DFT results

r2SCAN run on ZrFeIr (Imma) finished: calculated bandgap = 0.00 eV
HSE06 run on ordered Cd0.5Zn1.5AuGaS4 (#1) finished: calculated min. direct gap = 2.61 eV
r²SCAN, from the optical spectrum run on Nb8V (I4/mmm) finished: plasma frequency of the Drude term = 4.17 eV
r2SCAN run on calcite-type VBO3 (R-3c) finished: highest magnetic moment on any atom = 1.60 Bohr magnetons, magnetisation μ0M = 0.52 T, energy advantage of parallel spin alignment over the best alternative arrangement = 11 meV per magnetic atom [lab value: saturation moment per atom = 0.362 μB (single crystal, static magnetisation)]
r²SCAN, from the optical spectrum run on Fe2 Ni3 (#12) finished: plasma frequency of the Drude term = 6.36 eV
r2SCAN run on (10-14)-oriented Al1 Ga1 O6 Zn3 surface (#160) finished: surface energy σ = 1.36 J/m2
r²SCAN+rVV10 run on MgGa2Te4 (I-4) finished: mass density = 5.01 g/cm^3, E_hull (compound itself excluded from the hull) = -5 meV per atom, E_coh per atom = 3.13 eV atom⁻¹
r2SCAN run on CdGa5O8 (F-43m) finished: energy width ΔE of the transparent range above the lowest plasmon resonance = 0.00 eV, width of the photon-energy range with indefinite permittivity = 0.00 eV, chroma C* = 18, CIELAB lightness = 21, CIELAB red–green component = 17, colour coordinate b* = -7